First-principles data

| crystal | symmetry | case | expt. | theory | remark | result |
|---|---|---|---|---|---|---|
| VSn2PtS8 | - | sheet | - | GGA-PBEsol | - | magnetic moment per atom 0.08 μB/atom |
| monoclinic Sc5AlN6 | C2/m | uniaxial strain ∥ [100]: +0.5% | - | GGA-PBE | doubtful: the gap is so narrow that the bands may be inverted | CBM effective mass 0.26 m_e |
| rhombohedral InAlO3 | R32 | (11-20) biaxial strain, ε = +1.6% | - | GGA-PBEsol | - | CBM effective mass 0.25 m_e |
| rock-salt scandium(III) nitride | - | +1.12% shear, axes [110] and [001] | - | r²SCAN | - | ΔE vs. the undeformed cell 0.801 meV atom⁻¹; tangential stress 1.996 GPa |
| trigonal ordered In0.5Al0.5P | P3m1 | - | In0.5Al0.5P (alloy, F-43m): smallest direct gap = 2.69 eV (film, 5 K) | HSE06@PBE | - | computed E_g 1.78 eV |
| monoclinic ordered Na0.5Li0.5GeTaO5 | C2 | pressure: 2 GPa | - | GGA-PBEsol | - | d_max from Ta to its first coordination shell 2.011 Å; volumetric strain -2.543 % |
| tetragonal zirconium orthogermanate | I-4m2 | pressure: 8 GPa | - | GGA-PBE | - | CBM effective mass 0.62 m_e |
| hexagonal molybdenum mononitride | P-62m | constrained to the TaN lattice | unstrained MoN (P63mc): band gap = 0 eV (a metal, no gap) | GGA-PBEsol | - | computed E_g 0.00 eV |
| orthorhombic ordered W0.25Mo0.75Te2 | Pmm2 | - | - | optB86b-vdW | doubtful | CBM effective mass 0.55 m_e |
| orthorhombic NaLaHf2O6 | Cmmm | - | - | GGA-PBE | - | volume 13.7 Å³ per atom |
| trigonal ordered Ga0.5Al0.5As | P3m1 | (0001) biaxial strain, ε = +3.6% | - | revPBE+SOC | - | orientationally averaged effective hole mass (harmonic average) 0.122 m_e |
| monoclinic AlB4N3As2 | Cm | - | - | rev-vdW-DF2 | - | volume 13.3 Å³ per atom |
| rhombohedral Co3NiSi4 | R3 | pressure: 8 GPa | - | GGA-PBE | - | computed E_g 0.00 eV |
| antifluorite dimagnesium stannide | Fm-3m | - | highest zone-centre phonon = 221 cm⁻¹ (antifluorite, ceramic, 300 K, Raman spectroscopy) | r²SCAN | without LO-TO splitting | top zone-centre optical mode 228 cm^-1 |
| ordered ZrS1.25Se0.75 | - | 2D slab, +0.8% in-plane biaxial strain | - | r²SCAN | doubtful | CBM effective mass 0.47 m_e |
| SiS2-type beryllium dichloride | - | - | volume = 22.58 Å³/atom (diffraction) | PET-OMAD-S+D3(BJ) (machine-learned potential) | - | volume 20.7 Å³ per atom |
| trigonal MgHgZnTe3 | P3m1 | (0001) biaxial strain, ε = -1.5% | - | GGA-PBE | - | a-axis lattice constant 4.487 Å; c 11.32 Å; crystallographic density D_x 5.661 g/cm³; average nearest-neighbor distance ⟨d_NN⟩ 2.752 Å; minimum first-shell distance around Mg 2.780 Å; d_max from Mg to its first coordination shell 2.813 Å |
| 4H-SiC | P63mc | +1.5% biaxial strain in the (0001) plane | unstrained SiC (4H, P63mc): band gap = 3.26 eV (below 5 K) | GGA-PBE | - | computed E_g 2.19 eV |
| Li6SbBi | R-3m | -0.5% biaxial strain in the (0001) plane | - | GGA-PBE | - | volume 18.3 Å³ per atom |
| AgCuAl2 | P4mm | on the lattice of AgCuIn2 | - | DFT-LDA | - | density of states N(E) averaged over approximately E_F ± 0.2 eV 0.426 states/eV per atom |
| tetragonal TiNi2AuZn2 | P4mm | - | - | GGA-PBE | - | a-axis lattice constant 2.956 Å; c 9.531 Å; crystallographic density D_x 9.829 g/cm³; average nearest-neighbor distance ⟨d_NN⟩ 2.570 Å; minimum first-shell distance around Ti 2.569 Å; d_max from Ti to its first coordination shell 2.956 Å |
| ferroelectric lithium metaniobate | - | - | volume = 10.62 Å³/atom (300 K, diffraction) | GGA-PBEsol | - | volume 10.5 Å³ per atom |
| Rb2Te | P63/mmc | - | - | DFT-LDA | - | computed lowest direct band-gap energy E_dir 1.432 eV |
| tetragonal PbSn4S5 | I4/mmm | - | - | r²SCAN | - | E_form -0.45 eV/atom |